Simulation summary

crystal  symmetry  case  measured  functional  remark  volume [Å³ per atom]
MoReS3Se  P-6m2  -  -  PBE+D3(BJ)  -  17.5
ferroelectric LiTaO3  R3c  +0.75% biaxial strain in the (0001) plane  unstrained LiTaO3 (R3c): volume 10.57 Å³/atom (293 K, diffraction)  PET-MAD-S 1.6+D3(BJ) (machine-learned potential)  -  10.4
ordered InAs0.75Sb0.25  Fmm2  -  -  GFN1-xTB (tight binding)  -  29.7
Ga4TeSe2S  P3m1  -  -  PBEsol+D3  -  24.7
ordered Sn1.5Ge1.5As4  R-3m  -  -  MACE-MPA-0 (machine-learned potential)  -  25.4
NiO (nickel oxide)  P4_2/mmc  -1% uniaxial strain along [100]  unstrained NiO (Fm-3m): volume 9.08 Å³/atom (diffraction)  rigid-ion Morse (force field)  -  11.7
TaNbN2  P2/m  at 3 GPa  -  LDA  -  10.3
α-alane (aluminum hydride)  -  -1.6% biaxial strain in the (0001) plane  unstrained AlH3 (Pnnm): volume 9.52 Å³/atom (293 K, diffraction)  GGA-PBEsol  -  7.8
NiAg2Cu4  I4mm  -  -  EAM (force field)  doubtful: it relaxed to a cell whose proportions differ from the given one's by over 8%  13.6
L10 NiFe  P4/mmm  at 3 GPa  NiFe (P4/mmm) at ambient pressure: volume 11.49 Å³/atom (diffraction)  GGA-PBEsol  -  10.6
KPb2PCl2  P-6m2  -  -  GGA-PBE  -  29.9
MoMnN  I-4m2  -  -  GGA-PBE  -  11.1
FeB4 (iron tetraboride)  Pnnm  at 10 GPa  FeB4 (Pnnm) at ambient pressure: volume 7.28 Å³/atom (diffraction)  GGA-PBEsol  -  6.8
RuIrCuPt  P4mm  -  -  GGA-PBEsol  -  13.5
ScNbN2O  Cmmm  +2% uniaxial strain along [010]  -  PET-OMAD-S (machine-learned potential)  -  16.1
Mg3ZnSn2O8  R-3m  -0.8% uniaxial strain along [0001]  -  PET-OMat-S (machine-learned potential)  -  11.7